{"compound": "GaAlNAs", "space_group": "Pmm2, #25", "method": "PBE", "density [g/cm³]": 4.648, "mean distance to the nearest neighbour [Å]": 2.116, "lattice constant a [Å]": 3.531, "lattice constant b [Å]": 3.676, "lattice constant c [Å]": 5.108, "mean distance from the As site to its 4 nearest neighbours [Å]": 2.400}
{"compound": "InAlAsSb", "space_group": "P3m1", "system": "-2% uniaxial strain along [11-20]", "method": "LDA", "mean transverse strain [%]": 0.536}
{"compound": "WSiC2", "space_group": "P3m1", "system": "+2.25% biaxial strain in the (0001) plane", "method": "PBE", "density of states within about 0.2 eV of the Fermi level [states/eV per atom]": 0.251, "mean Fermi velocity [10⁵ m/s]": 4.674, "energy relative to the unstrained cell [meV/atom]": 16.49, "mean in-plane stress, positive in tension [GPa]": 9.729}
{"compound": "rock-salt CaTe", "system": "+1% uniaxial strain along [001]", "experiment": "unstrained CaTe (Fm-3m): volume 31.93 Å³/atom (diffraction)", "method": "PBEsol", "volume [Å³/atom]": 31.5}
{"compound": "SnGeSi4N8", "space_group": "Pm, #6", "system": "-3% biaxial strain in the (001) plane, other dimensions held", "method": "PBE", "mean in-plane stress, positive in tension [GPa]": -12.97}
{"compound": "InGaZnO4", "space_group": "R3m, #160", "system": "+1.6% biaxial strain in the (0001) plane", "experiment": "unstrained InGaZnO4 (R-3m): band gap 3.5 eV (single crystal)", "method": "PBE", "calculated smallest direct gap [eV]": 1.068}
{"compound": "RuCoIrSi6", "space_group": "I4mm, #107", "method": "PET-OMat-S (machine-learned potential)", "formation energy [eV/atom]": -0.40}
{"compound": "TiSi2C3", "space_group": "P3m1", "method": "PBEsol", "formation energy [eV/atom]": -0.14}
{"compound": "ScBN2", "space_group": "R3m, #160", "method": "PBEsol", "remark": "doubtful: the cell is unstable against strain in DFT", "elastic constant C11 [GPa]": 122.5, "elastic constant C12 [GPa]": 217.7, "elastic constant C13 [GPa]": 124.9, "elastic constant C33 [GPa]": 522.5, "elastic constant C44 [GPa]": -192.5}
{"compound": "Rb2PbCl6", "space_group": "Fm-3m, #225", "method": "r2SCAN0", "calculated band gap [eV]": 3.21}
{"compound": "TiNbGe2Si2", "space_group": "F222", "system": "+2% uniaxial strain along [010], other dimensions held", "method": "PET-MAD-S 1.6 (machine-learned potential)", "energy relative to the unstrained cell [meV/atom]": 4.063, "uniaxial stress, positive in tension [GPa]": 4.123}
{"compound": "V6BiSb", "space_group": "P-6m2, #187", "method": "PBE", "formation energy [eV/atom]": 0.05}
{"compound": "LuPrSn6", "space_group": "P4/mmm, #123", "system": "-0.8% biaxial strain in the (001) plane", "method": "PBE", "strain normal to the (001) plane [%]": 1.132}
{"compound": "Ba2PbTiO6", "space_group": "P4mm", "method": "PBE+U", "volume [Å³/atom]": 15.3}
{"compound": "MgCdCo2O4", "space_group": "Pm, #6", "method": "PBEsol", "volume [Å³/atom]": 12.5}
{"compound": "Al2PAs", "space_group": "R3m", "method": "HSEsol", "calculated band gap [eV]": 2.03}
{"compound": "Zn6GaAl3O12", "space_group": "Cm, #8", "method": "MACE-MPA-0 (machine-learned potential)", "lowest optical phonon at the zone centre (negative if imaginary) [cm⁻¹]": 64.38}
{"compound": "CoNiAl2", "space_group": "P4/mmm, #123", "method": "PBEsol", "calculated band gap [eV]": 0.00}
{"compound": "Li2MnN2", "space_group": "P-3m1, #164", "method": "PW91", "formation energy [eV/atom]": -0.67}
{"compound": "Sc3FeC4", "space_group": "Immm", "method": "PBEsol", "density of states within about 0.2 eV of the Fermi level [states/eV per atom]": 0.381, "spin polarisation near the Fermi level [%]": -10.06, "largest spin moment on one atom [μB]": 0.585}
{"compound": "SbGaB2N4", "space_group": "Amm2, #38", "method": "MACE-MPA-0 (machine-learned potential)", "remark": "doubtful: it relaxed to a cell whose proportions differ from the given one's by over 8%", "volume [Å³/atom]": 9.5}
{"compound": "WMo2Si6", "space_group": "C222, #21", "system": "+2% uniaxial strain along [100]", "method": "HSE06", "remark": "doubtful: the step to a band edge, which was taken from another method's bands, may not hold here", "calculated smallest direct gap [eV]": 0.950}
{"compound": "MgSiAs2O8", "space_group": "Amm2", "system": "-2% uniaxial strain along [010]", "method": "r2SCAN", "longest distance from Si to its first shell of neighbours [Å]": 1.883, "mean transverse strain [%]": 0.492}
{"compound": "Pb2ScNbO6", "space_group": "Amm2, #38", "system": "+1.5% uniaxial strain along [100], other dimensions held", "method": "PET-OMAD-S+D3(BJ) (machine-learned potential)", "energy relative to the unstrained cell [meV/atom]": 2.178, "uniaxial stress, positive in tension [GPa]": 3.383}
{"compound": "Ta3Nb4C7", "space_group": "C2/m, #12", "method": "PBE", "formation energy [eV/atom]": -0.67}
{"compound": "LaTiTaO6", "space_group": "Pna21", "system": "-2.25% biaxial strain in the (001) plane, other dimensions held", "method": "PBE", "hole mass (harmonic mean over directions) [m_e]": 1.762, "energy relative to the unstrained cell [meV/atom]": 17.01, "mean in-plane stress, positive in tension [GPa]": -9.539}
{"compound": "Pb3Se2Te", "space_group": "C2/m, #12", "system": "C2/m order", "method": "PBE", "volume [Å³/atom]": 31.6}
{"compound": "NbV3O8", "space_group": "C2/m", "method": "PBE", "largest spin moment on one atom [μB]": 1.040}
{"compound": "RuNi3GeSi3", "space_group": "Pm, #6", "method": "SevenNet-l3i5 (machine-learned potential)", "shear modulus (Hill average) [GPa]": 51.50, "Young's modulus (Hill average) [GPa]": 140.9, "Poisson's ratio (Hill average)": 0.368, "longitudinal speed of sound in a polycrystal [km/s]": 5.970, "transverse speed of sound in a polycrystal [km/s]": 2.729, "elastic Debye temperature [K]": 389.2}
{"compound": "sphalerite (ZnS)", "experiment": "density 4080 kg/m³ (polycrystal, standard CVD), a = 5.41 Å (quoted from Landolt-Börnstein)", "method": "PBE", "density [g/cm³]": 4.020, "mean distance to the nearest neighbour [Å]": 2.356, "lattice constant a [Å]": 5.440, "shortest distance from Zn to another atom [Å]": 2.356}
{"compound": "Cu2CoSnS4", "space_group": "Fmm2, #42", "system": "+3% uniaxial strain along [001], other dimensions held", "method": "PBE", "magnetic moment [μB/atom]": 0.00}
{"compound": "Sb4S3Se3", "system": "sheet, -1% biaxial strain in its plane", "method": "PET-MAD-S 1.6+D3(BJ) (machine-learned potential)", "energy relative to the unstrained cell [meV/atom]": 1.105, "mean in-plane stress, positive in tension [N/m]": -0.503}